Computed values

## SnTiS2Se2, sheet, on the lattice of SnGeS2Se2
LDA results
mean density of states in a window of roughly ±0.2 eV centred on EF: 0.261 states/eV per atom

## Zr₂TiN₃ (P2₁/m, monoclinic), +2% equibiaxial strain in (010)
SevenNet-0 (machine-learned potential) results
energy relative to the unstrained structure: 10.60 meV/atom
avg. in-plane stress (+ = tension): 7.208 GPa

## Ge₃Si₃N₈ (Cc, monoclinic), ε_biax = +3% in the (010) plane, all other strains zero
PBE results
calculated minimum vertical band gap: 2.631 eV

## BaMn₂Sb₂ (I4/mmm, tetragonal)
r²SCAN results
largest atomic spin magnetic moment: 3.937 Bohr magnetons
measured: ordered moment 3.83 μB (tetragonal ThCr2Si2-type, single crystal, for Mn, 6 K, single-crystal neutron diffraction)

## Nb (Im-3m)
LDA results
B0: 198 GPa
measured: bulk modulus 170 GPa (bcc)

## ZrTiTe₄, freestanding sheet, -1.2% in-plane biaxial strain
PET-OMat-S (machine-learned potential) results
energy relative to the unstrained structure: 2.106 meV/atom
mean normal membrane stress (tension positive): -0.667 N/m

## GeC₅ (P3m1, trigonal), +2.4% equibiaxial strain in (0001)
r²SCAN results
orientationally averaged effective hole mass (harmonic average): 0.404 m_0
energy relative to the unstrained structure: 18.38 meV/atom
avg. in-plane stress (+ = tension): 15.44 GPa

## BeCd2ZnSe4 (Pm)
MACE-MPA-0 (machine-learned potential) results
volume: 25.0 A^3/atom

## TiSn₂S₆ (P3̄m1, trigonal), +1.2% equibiaxial strain in (0001)
LDA results
remark: doubtful: the gap is so narrow that the bands may be inverted
orientationally averaged effective hole mass (harmonic average): 0.791 m_0

## θ-TaN (P-6m2), +0.5% biaxial strain in the (0001) plane
CHGNet 0.3.0 (machine-learned potential) results
volume: 11.0 A^3/atom
measured: unstrained TaN (P-6m2): volume 10.78 Å³/atom (diffraction)

## Sr2TiPbO6 (Amm2)
PBE results
volume: 14.5 A^3/atom

## Ba₂HgZnO₄ (P4/mmm, tetragonal)
PBE+D3 results
lowest zone-center optical phonon frequency (negative if imaginary): 52.64 cm⁻¹

## Ba₃ZrTi₂O₉ (P4/mmm, tetragonal), shear strain of +4.5% between the [100] and [001] directions
rigid-ion Morse (force field) results
energy relative to the unstrained structure: 9.423 meV/atom
τ: 4.968 GPa

## MoSnTe₄ (P6̄m2, hexagonal)
optB88-vdW results
ΔEf: -0.01 eV/atom

## InS (P63/mmc)
PET-OMat-S+D3(BJ) (machine-learned potential) results
elastic stiffness constant C44: 10.82 GPa

## VWMoSi₆ (Fmm2, orthorhombic), shear strain of +2.25% between the [100] and [010] directions
PBE results
mean density of states in a window of roughly ±0.2 eV centred on EF: 0.336 states/eV per atom
energy relative to the unstrained structure: 4.238 meV/atom
τ: 4.499 GPa

## Ti2Pt2GeSi (R3m)
PET-MAD-S 1.6+D3(BJ) (machine-learned potential) results
volume: 16.9 A^3/atom

## HgZnSiSe2S2 (P-4), +3% biaxial strain in the (110) plane, other dimensions held
PBEsol results
electron band mass: 0.18 m_0

## Sn₆C (P3̄1c, trigonal)
PBEsol results
remark: doubtful
mean density of states in a window of roughly ±0.4 eV centred on EF: 0.494 states/eV per atom

## BaSrHfTiO₆ (Pmmm, orthorhombic), +0.5% equibiaxial strain in (001)
PBE results
energy relative to the unstrained structure: 0.604 meV/atom
avg. in-plane stress (+ = tension): 1.619 GPa

## NiPdRh₄S₈ (F4̄3m, cubic), at p = 3 GPa
PBE results
mean density of states in a window of roughly ±0.4 eV centred on EF: 0.599 states/eV per atom

## MgGa₂P₂ (R3̄m, rhombohedral)
PBE results
B0: 67 GPa

## ZrSiO₄ (C2/m, monoclinic)
rev-vdW-DF2 results
calculated minimum vertical band gap: 4.388 eV

## NaTaO3 (P4/mbm), at 8 GPa
HSE06 results
calculated band gap Eg: 3.88 eV
measured: NaTaO3 (orthorhombic perovskite, Pnma) at ambient pressure: band gap 4.0 eV